Simulation summary

formula & space group & case & functional & remark & result & experiment \\
\hline
rock-salt MgSe & Fm-3m & - & HSE & - & harmonic average of the effective mass of holes over crystal directions 0.367 mₑ; polycrystalline shear modulus in the Voigt-Reuss-Hill approximation 45.47 GPa; VRH Young's modulus 111.0 GPa; single-crystal elastic constant C11 125.2 GPa; single-crystal elastic constant C12 36.87 GPa; single-crystal elastic constant C44 46.37 GPa & - \\
monoclinic LiAs (lithium arsenide) & P2$_1$/c, No. 14 & - & r²SCAN & - & atomic volume 18.0 Å3/atom & volume = 18.01 Å³/atom (diffraction) \\
monoclinic Ti$_6$C$_5$F & C2/m, No. 12 & - & DFT-LDA & - & average DOS within approximately ±0.4 eV of the Fermi level 0.326 states/eV per atom & - \\
Hf2ZrTaS8 & Cm & N substituting for S (site 6 of 8), 1 in 16 & r²SCAN+D3(BJ) & - & a-axis length 24.20 Å; b-axis lattice constant 3.551 Å; cell length c 6.189 Å; average of the 3 shortest interatomic distances from the doping site 2.060 Å; atomic volume change ΔΩ/Ω$_0$ -0.745 % & - \\
orthorhombic Ba$_2$YCu$_4$O$_8$ (barium yttrium copper oxide) & Cmmm, No. 65 & - & AM05 & - & average DOS within approximately ±0.4 eV of the Fermi level 0.294 states/eV per atom & - \\
monoclinic Hf$_2$Zr$_2$VN$_5$ (hafnium zirconium vanadium nitride) & C2/m, No. 12 & - & PET-OMat-S (machine-learned potential) & - & formation enthalpy -1.64 eV atom⁻¹ & - \\
MgLaPd$_2$Ge$_2$ (magnesium lanthanum palladium germanide) & - & (10$\bar{1}$0)-oriented slab, about 8 Å thick (on the ordered crystal's own axes), with Ni for the outermost Pd & HISS+SOC & - & average DOS within approximately ±0.2 eV of the Fermi level 0.400 states/eV per atom & - \\
Ni$_5$Si (nickel silicide) & - & (010)-oriented slab, about 11 Å thick, with Pt for the outermost Ni & HSE & - & average DOS within approximately ±0.2 eV of the Fermi level 0.236 states/eV per atom; spin polarisation of the electronic states near the Fermi level 3.95 %; max. atomic spin moment m$_s$ 0.899 Bohr magnetons & - \\
tetragonal MgC$_2$ (magnesium carbide) & P4$_2$/mnm, No. 136 & point defect Co$_\text{Mg}$, 1 in 16 & DD-RSH-CAM & - & calculated largest energy gap near the Fermi level 4.682 eV; calculated electronic gap between occupied and empty levels 4.682 eV; total magnetic moment per cell 1 Bohr magnetons; max. atomic spin moment m$_s$ 1.039 Bohr magnetons & - \\
monoclinic Co$_2$PdNi$_3$ intermetallic & C2/m, No. 12 & (100) surface plane, 8.2 Å film & r²SCAN & - & mean nearest-neighbour distance 2.431 Å; film thickness measured between the outermost atomic centers 6.624 Å; shortest interatomic distance 2.399 Å & - \\
BaCu2Sb2Se6 & P-1 & (010) surface, 20.4 Å film & HSE & - & mean nearest-neighbour distance 2.512 Å; film thickness measured between the outermost atomic centers 18.79 Å; shortest interatomic distance 2.383 Å & - \\
monoclinic Sn$_5$BiSe$_6$ (tin bismuth selenide) & C2/m, No. 12 & point defect Al$_\text{Sn}$ (site 3 of 3), 1 in 20 & GGA-PBEsol & doubtful: it relaxed to a cell whose proportions differ from the given one's by over 8% & ΔE$_{sub}$ 0.11 eV & - \\
Pd2CuSn & P4/mmm & As substituting for Sn, 1 in 8 & r²SCAN+SOC & doubtful: it includes the strain energy of another functional's geometry & ΔE$_{sub}$ 0.90 eV & - \\
tetragonal AlInCu$_2$Ni$_2$Ti$_2$ & P$\bar{4}$m2, No. 115 & - & r²SCAN & - & a-axis length 4.237 Å; cell length c 6.074 Å & - \\
tetragonal LaPdAuSn$_2$ intermetallic & P4/nmm, No. 129 & - & HSE & - & average DOS within approximately ±0.2 eV of the Fermi level 0.328 states/eV per atom & - \\
monoclinic Na$_4$GaI$_5$ (sodium gallium iodide) & C2/m, No. 12 & - & GGA-PBEsol & doubtful & average electron effective mass 0.51 mₑ & - \\
orthorhombic HfTaW$_2$Si$_2$ (hafnium tantalum tungsten silicide) & Fmm2, No. 42 & - & r²SCAN & - & average DOS within approximately ±0.4 eV of the Fermi level 0.622 states/eV per atom & - \\
orthorhombic FeNiGa$_6$ intermetallic & Pmn2$_1$, No. 31 & - & HSE & - & calculated electronic band gap 0.00 eV & - \\
trigonal Hg$_2$Cd$_2$SSe$_3$ & P3m1, No. 156 & (11$\bar{2}$0) surface plane, 6.4 Å film & HISS & - & ionization potential (IP) 6.55 eV & - \\
monoclinic Y$_6$AuSe$_5$ (yttrium gold selenide) & C2/m, No. 12 & (010) surface plane, 18.2 Å film & HSE & - & average DOS within approximately ±0.2 eV of the Fermi level 0.305 states/eV per atom & - \\
Ge5Si & P21/m & (100) surface, 13.8 Å film, hydrogen-capped & GGA-PBEsol & - & γ (relative to bulk and molecular H$_2$) 0.441 J/m^2 & - \\
fergusonite TaYO$_4$ & C2/c, No. 15 & point defect Ge$_\text{Ta}$, 1 in 4 & PET-OMat-S+D3(BJ) (machine-learned potential) & - & ΔE$_{sub}$ 5.96 eV & - \\
monoclinic Co$_3$PtNi$_2$ intermetallic & C2/m, No. 12 & (100) surface plane, 11.4 Å film & DFT-LDA & - & work function 4.38 eV & - \\
orthorhombic Mg$_2$Y$_3$Au$_3$In intermetallic & Amm2, No. 38 & (010) surface plane, 13.0 Å film & r²SCAN & - & average DOS within approximately ±0.2 eV of the Fermi level 0.838 states/eV per atom & - \\